Simulation summary

- tetragonal Ta5SeS in I4mm, #107: r2SCAN+D4 volume 18.0 Å³ per atom
- trigonal Zr12Hf9N22 in P-3m1, #164: r2SCAN volume 12.1 Å³ per atom
- monoclinic ZnHg2Te3 in Cc, #9: r2SCAN+rVV10 volume 32.3 Å³ per atom
- trigonal CdGeTeO6 in P312, #149: r2SCAN volume 12.0 Å³ per atom
- KScO2 in R-3m: HSE06 volume 13.7 Å³ per atom
- tetragonal WNb2B2 in P4/mbm, #127: PBEsol volume 12.1 Å³ per atom
- monoclinic Bi3GeVMoO12 in Cc, #9: r2SCAN volume 13.1 Å³ per atom
- orthorhombic RbGeB3O7 in Pna21, #33: r2SCAN volume 12.9 Å³ per atom; vs measured: volume 12.83 Å³/atom (293 K, diffraction)
- Li2PdAl in F-43m: r2SCAN volume 13.9 Å³ per atom; vs measured: volume 13.72 Å³/atom (diffraction)
- rhombohedral ordered Hf0.75Zr0.25C in R-3m, #166: r2SCAN volume 12.6 Å³ per atom
- trigonal Hf2MgTbNaB5 in P-3m1, #164: r2SCAN+rVV10 volume 14.3 Å³ per atom
- monoclinic AlSc14GdBa16O40 in Pm, #6: r2SCAN volume 15.7 Å³ per atom
- tetragonal Al2NiMn in I4/mmm, #139: r2SCAN volume 12.7 Å³ per atom
- hexagonal ordered W0.75Mo0.25C in P63/mmc, #194: r2SCAN volume 10.4 Å³ per atom
- orthorhombic Zn2MgS3 in Cmc21, #36: HSE06 volume 20.9 Å³ per atom
- SiC in Pnma: r2SCAN volume 10.4 Å³ per atom; vs measured: SiC (R3m): volume 10.33 Å³/atom (diffraction)
- triclinic Ba2Mo2O5HF7 in P1, #1: r2SCAN volume 14.8 Å³ per atom
- trigonal Hf9Al2CdPbN6 in P3m1, #156: PBEsol volume 14.9 Å³ per atom
- Mn2GeO6 in P-31m: r2SCAN volume 9.0 Å³ per atom
- Li2IrO3 in P21/m: r2SCAN volume 8.9 Å³ per atom
- orthorhombic Os3ReWZrSc2 in Pmm2, #25: r2SCAN volume 16.3 Å³ per atom
- orthorhombic Al4Ni3CoLa4 in Pmc21, #26: r2SCAN+rVV10 volume 19.6 Å³ per atom
- orthorhombic PtLa2 in Pnnm, #58: r2SCAN volume 34.3 Å³ per atom
- orthorhombic Re7Zr2N14 in C2221, #20: r2SCAN volume 11.5 Å³ per atom